1. ordered RuGe0.125Si0.875 (R3): SevenNet-l3i5 (machine-learned potential) shear modulus (Hill average) 54.28 GPa, Young's modulus (Hill average) 142.4 GPa, elastic constant C11 228.7 GPa, elastic constant C12 87.24 GPa, elastic constant C13 63.52 GPa, elastic constant C33 247.2 GPa
2. GeZnO2 (P-4m2), on the lattice of CdZnO2: DFT (PBE) mean distance to the nearest neighbour 2.074 Å, mean distance from the Ge site to its 4 nearest neighbours 2.208 Å
3. ordered ZnS0.2Te0.8 (R3m): vdW-DF-C09 mean electron effective mass 0.12 electron masses
4. 27R-carborundum, +1.6% uniaxial strain along [11-20]: DFT (PBEsol) lattice constant a 3.082 Å, lattice constant c 67.89 Å, density 3.188 g/cm³, mean distance to the nearest neighbour 1.886 Å, shortest distance from C to its first shell of neighbours 1.885 Å, longest distance from C to its first shell of neighbours 1.899 Å [measured: unstrained SiC (27R, R3m): a = 3.08, c = 68 Å, density = 3.21 g/cm³]
5. LaIn2Sn (P4/mmm), +0.5% biaxial strain in the (110) plane: DFT (PBE) lattice constant a 4.735 Å, lattice constant c 4.966 Å, density 7.268 g/cm³, mean distance to the nearest neighbour 3.333 Å, shortest distance from La to its first shell of neighbours 3.333 Å, longest distance from La to its first shell of neighbours 3.431 Å
6. barium ditelluride (I4/mcm), +1% biaxial strain in the (001) plane: DFT (PBE) (remark: without LO-TO splitting) highest zone-center phonon frequency 166 cm⁻¹
7. manganese bismuthide (P63/mmc), -2.25% biaxial strain in the (11-20) plane, other dimensions held: DFT (PBE) net magnetic moment 1.76 μB per atom [measured: MnBi (P63/mmc): net moment = 2.05 μB/atom (at 5 K, by magnetometry, on a single crystal)]
8. SrSnS2 (Pmm2): MACE-MPA-0 (machine-learned potential) volume 27.0 Å³ per atom
9. WNbVSi6 (P2), -0.8% uniaxial strain along [001]: DFT (PBE) volume 13.7 Å³ per atom
10. Zr3SSe4Te (P3m1): DFT-LDA (remark: doubtful: it includes the strain energy of another functional's geometry) formation energy -1.40 eV per atom
11. Cu5NiSn2 (Pmm2): SevenNet-0 (machine-learned potential) bulk modulus 121 GPa
12. Ge3N2P2 (Pm): AM05 density of states within about 0.4 eV of the Fermi level 0.128 states/eV per atom
13. InScO3 (P3m1), -2.4% biaxial strain in the (11-20) plane: r2SCAN meta-GGA strain normal to the (11-20) plane 2.460 %
14. zinc-blende ZnSe: HSE06@PBE theoretical smallest direct gap 2.294 eV [measured: band gap = 2.6 eV (0 K)]
15. rock-salt LaS (Fm-3m): r2SCAN+rVV10 density of states within about 0.4 eV of the Fermi level 0.506 states/eV per atom
16. MgCdW2O8 (P2), on the lattice of MgZnW2O8: DFT (PBE) theoretical smallest direct gap 3.142 eV